DFT results

compound  symmetry  functional  volume [Å³ per atom]  lab value
rhombohedral ordered ScIn0.5Ga0.5O3  R3  DFT-LDA  11  -
monoclinic InAl2B3SbAs5  Cm  PET-OMat-S (machine-learned potential)  20  -
orthorhombic lead(II) oxide  Pmn21  rev-vdW-DF2  19  PbO (P4/nmm): volume = 19.63 Å³/atom (78 K, diffraction)
hcp lithium  -  PET-MAD-S 1.6 (machine-learned potential)  21  volume = 21.34 Å³/atom (78 K, diffraction)
trigonal VNbN2  P3m1  PET-MAD-S 1.6 (machine-learned potential)  12  -
AgP2  P21/c  GGA-PBE  19  volume = 18.76 Å³/atom (diffraction)
hexagonal WZrC2  P-6m2  GGA-PBEsol  12  -
GaAlAs2  Pmn21  GGA-PBE  24  -